First-principles data

| Compound | Symmetry | System | Theory | Result | measured |
|---|---|---|---|---|---|
| V₃NbN₄ | P4/mmm, tetragonal | - | PW91 | electronic DOS in a window of about ±0.2 eV centered on the Fermi energy 0.795 states/eV per atom | - |
| rock salt titanium(III) nitride | - | pressure: 1.5 GPa | DFT (r2SCAN) | electronic DOS in a window of about ±0.2 eV centered on the Fermi energy 0.406 states/eV per atom; mean carrier speed at the Fermi energy 7.308 10⁵ m/s; Drude ħω_p (rms average over x, y and z) 7.897 eV; orientationally averaged ρλ figure of merit 5.986 10⁻¹⁶ Ω m² | TiN (Fm-3m) at ambient pressure: plasma energy = 7 eV |
| CaF2-type cobalt disilicide | - | - | DFT-PBEsol | electronic DOS in a window of about ±0.2 eV centered on the Fermi energy 0.339 states/eV per atom; mean carrier speed at the Fermi energy 7.517 10⁵ m/s; Drude ħω_p (rms average over x, y and z) 6.447 eV; orientationally averaged ρλ figure of merit 9.220 10⁻¹⁶ Ω m² | plasma energy = 5.8 eV (optical) |
| AuGa | P2₁3, cubic | - | optB88-vdW | electronic DOS in a window of about ±0.2 eV centered on the Fermi energy 0.276 states/eV per atom | - |
| In | I4/mmm | +1% uniaxial strain along [100] | DFT-PBEsol | electronic DOS in a window of about ±0.2 eV centered on the Fermi energy 0.444 states/eV per atom; mean carrier speed at the Fermi energy 15.06 10⁵ m/s; Drude ħω_p (rms average over x, y and z) 10.78 eV; orientationally averaged ρλ figure of merit 6.880 10⁻¹⁶ Ω m²; σ (uniaxial, tension positive) -0.022 GPa | unstrained In (I4/mmm): plasma energy = 10.9 eV (unrestricted Drude plus two-Lorentz fit) |
| fcc copper | - | under biaxial strain of -2.25% in the (001) plane, other dimensions fixed | DFT-PBEsol | electronic DOS in a window of about ±0.2 eV centered on the Fermi energy 0.290 states/eV per atom; mean carrier speed at the Fermi energy 11.01 10⁵ m/s; Drude ħω_p (rms average over x, y and z) 9.308 eV; in-plane Drude plasma frequency 9.302 eV; ħω_p,c 9.319 eV; orientationally averaged ρλ figure of merit 6.299 10⁻¹⁶ Ω m² | unstrained Cu (Fm-3m): plasma energy = 9.3 eV (bulk), plasma energy = 9.3 eV (bulk, Drude parameter), plasma energy = 8.8 eV (Drude fit to optical data) |
| TaNbMo₂ | Fm3̄m, cubic | - | DFT-PBEsol | electronic DOS in a window of about ±0.2 eV centered on the Fermi energy 0.587 states/eV per atom; mean carrier speed at the Fermi energy 8.029 10⁵ m/s; Drude ħω_p (rms average over x, y and z) 8.257 eV; orientationally averaged ρλ figure of merit 6.491 10⁻¹⁶ Ω m² | - |
| L12 scandium trialuminide | - | pressure: 5 GPa | LAK | electronic DOS in a window of about ±0.2 eV centered on the Fermi energy 0.265 states/eV per atom; mean carrier speed at the Fermi energy 8.907 10⁵ m/s | - |
| Pt2CuAl | P3m1 | - | PW91 | electronic DOS in a window of about ±0.2 eV centered on the Fermi energy 0.370 states/eV per atom; mean carrier speed at the Fermi energy 6.224 10⁵ m/s | - |
| TiZrN₂ | P6̄m2, hexagonal | - | DFT (r2SCAN) | electronic DOS in a window of about ±0.2 eV centered on the Fermi energy 0.277 states/eV per atom; Drude ħω_p (rms average over x, y and z) 4.369 eV; in-plane Drude plasma frequency 3.388 eV; ħω_p,c 5.857 eV; orientationally averaged ρλ figure of merit 14.61 10⁻¹⁶ Ω m²; (ρλ)_ab 24.27 10⁻¹⁶ Ω m² | - |
| AsB3N4 | P-43m | - | DFT-PBEsol | electronic DOS in a window of about ±0.2 eV centered on the Fermi energy 0.288 states/eV per atom | - |
| TaMoC₂ | P3̄m1, trigonal | - | DFT (LDA) | electronic DOS in a window of about ±0.2 eV centered on the Fermi energy 0.569 states/eV per atom; mean carrier speed at the Fermi energy 3.905 10⁵ m/s | - |
| BV₂ | P3̄m1, trigonal | in the CV₂ lattice | DFT-PBE | electronic DOS in a window of about ±0.2 eV centered on the Fermi energy 0.714 states/eV per atom; mean carrier speed at the Fermi energy 3.273 10⁵ m/s | - |
| SrPd₂P₂ | I4/mmm, tetragonal | - | DFT-PBEsol | electronic DOS in a window of about ±0.2 eV centered on the Fermi energy 0.366 states/eV per atom; isotropic shear modulus μ (Hill approximation) 56.85 GPa; Young's modulus E in the Hill approximation 147.1 GPa; C11 187.8 GPa; C12 66.15 GPa; C13 90.84 GPa | - |
| HfIr₃ | Pm3̄m, cubic | - | DFT-PBE | electronic DOS in a window of about ±0.2 eV centered on the Fermi energy 0.721 states/eV per atom; mean carrier speed at the Fermi energy 4.802 10⁵ m/s | - |
| face-centered cubic platinum | - | pressure: 20 GPa | DFT (r2SCAN) | electronic DOS in a window of about ±0.2 eV centered on the Fermi energy 1.584 states/eV per atom; mean carrier speed at the Fermi energy 4.789 10⁵ m/s; Drude ħω_p (rms average over x, y and z) 9.465 eV; orientationally averaged ρλ figure of merit 3.420 10⁻¹⁶ Ω m² | Pt (fcc, Fm-3m) at ambient pressure: plasma energy = 5.15 eV (optical) |